PBE+U gives CsRbNiF6 (space group F-43m) a calculated direct gap Eg,dir of 2.642 eV.
HSE06 gives tetragonal Sc2O2Se (space group I4/mmm) a calculated direct gap Eg,dir of 3.090 eV.
PBE0@PBE predicts that trigonal ordered GaSe0.25S0.75 (space group P3m1) (biaxially strained by +1.5% in the (0001) plane) has a calculated direct gap Eg,dir of 2.479 eV.
PBE0@PBE gives trigonal Mg3H4O5 (space group P-3m1) (+2% uniaxial deformation along [1-100], cell otherwise fixed) a calculated direct gap Eg,dir of 6.620 eV.
HSE06 gives a sheet of GeS2 (-0.8% biaxial strain in its plane) a calculated direct gap Eg,dir of 2.823 eV.
PBE predicts that monoclinic Be3CdO4 (space group Pm) has a calculated direct gap Eg,dir of 1.802 eV.
HSE03 predicts that SnWS3Se (space group P3m1) (+1% biaxial strain in the (0001) plane) has a calculated direct gap Eg,dir of 1.342 eV.
HSEsol predicts that trigonal InGaAl2N4 (space group P3m1) (biaxially strained by +1% in the (0001) plane) has a calculated direct gap Eg,dir of 2.297 eV.
r²SCAN predicts that rhombohedral BaNi2P2O8 (space group R-3) (biaxially strained by +1.5% in the (10-10) plane) has a calculated direct gap Eg,dir of 3.122 eV.
HSE06@PBE predicts that CuAu-ordered Ga0.5In0.5P ((001) biaxial strain, ε∥ = +2.4%, ε⊥ = 0) has a calculated direct gap Eg,dir of 1.448 eV. In the lab, unstrained Ga0.5In0.5P (alloy, F-43m) shows a band gap of 1.9 eV (298 K, direct, disordered, lattice-matched to GaAs, spectroscopic ellipsometry).
HSE06@PBE predicts that Li2GeMoO6 (space group R-3) (+3% shear strain between [11-20] and [1-100]) has a calculated direct gap Eg,dir of 4.327 eV.
HSE06 predicts that rhombohedral Al2CO (space group R3m) has a calculated direct gap Eg,dir of 0.268 eV.
PBE gives orthorhombic ordered Mg0.25Zn0.75O (space group Pmm2) (under 20 GPa pressure) a calculated direct gap Eg,dir of 1.380 eV. As measured, Mg0.25Zn0.75O (alloy, P63mc) has a band gap of 3.83 eV (film, optical absorption).
HSE06@PBE predicts that a nanosheet of PbO has a calculated direct gap Eg,dir of 3.926 eV.
PBE gives beta-Ge3N4 (biaxially strained by +1% in the (0001) plane) a calculated direct gap Eg,dir of 1.592 eV.
PBE0@PBE predicts that tetragonal SrZrO3 (-3% uniaxial deformation along [110]) has a calculated direct gap Eg,dir of 6.204 eV.
PBE predicts that rhombohedral CdPO3 (space group R3) (+2.4% uniaxial deformation along [0001], cell otherwise fixed) has a calculated direct gap Eg,dir of 1.623 eV.
HSE06@PBE predicts that cubic double perovskite Ba2YNbO6 ((111) biaxial strain, ε∥ = +1%, ε⊥ = 0) has a calculated direct gap Eg,dir of 4.738 eV. Experiment gives unstrained Ba2YNbO6 (Fm-3m) a band gap of 3.8 eV (powder, diffuse reflectance).
PBE gives alpha-NaAlO2 (space group R-3m) (-2.4% biaxial strain in the (0001) plane) a calculated direct gap Eg,dir of 4.984 eV.
PBE0@PBE predicts that orthorhombic NaLaHf2S6 (space group Amm2) has a calculated direct gap Eg,dir of 3.016 eV.
HSE03 predicts that trigonal InBN2 (space group P3m1) has a calculated direct gap Eg,dir of 1.747 eV.
PBEsol predicts that tetragonal LaTaO4 (space group P-4m2) (fixed YTaO4 cell) has a calculated direct gap Eg,dir of 1.594 eV.
TPSS predicts that Mg3Zn5O8 (space group Pm) has a calculated direct gap Eg,dir of 1.744 eV.
HSE06@PBE predicts that orthorhombic YInAlN3 (space group Imm2) has a calculated direct gap Eg,dir of 2.422 eV.
GW (G0W0 from LDA) gives rhombohedral BaTiO3 (+4.5% [0001]/[11-20] shear strain) a calculated direct gap Eg,dir of 4.583 eV. Experimentally, unstrained BaTiO3 (P4mm) has a smallest direct gap of 3.05 eV (298 K, optical absorption).
GW (G0W0 from PBE) gives trigonal ordered MoSe1.5Te0.5 (space group P3m1) (remark: doubtful) a calculated direct gap Eg,dir of 1.450 eV. Experiment gives MoSe1.5Te0.5 (alloy, P63/mmc) an optical gap of 1.42 eV (1 layer, photoluminescence peak).
r²SCAN predicts that a nanosheet of CdSMoO6 has a calculated direct gap Eg,dir of 3.337 eV.
HSE06@PBE predicts that monoclinic Sn3Ge5Se7Te (space group Pm) (+3.6% [100]/[010] shear strain) has a calculated direct gap Eg,dir of 1.048 eV.
PBEsol predicts that rhombohedral InGaO3 (space group R3c) (+5.4% [1-100]/[11-20] shear strain) has a calculated direct gap Eg,dir of 1.676 eV. In the lab, unstrained InGaO3 (β-Ga2O3 type, C2/m) shows a band gap of 3.3 eV (approximate).
HSEsol gives tetragonal ordered Zr0.5Hf0.5O2 (space group P4/mmm) a calculated direct gap Eg,dir of 4.973 eV.
HSE06@PBE gives orthorhombic CdZn5Te6 (space group C222) a calculated direct gap Eg,dir of 1.387 eV.
RPBE gives tetragonal SrCaZr2O6 (space group P4/mmm) a calculated direct gap Eg,dir of 3.684 eV.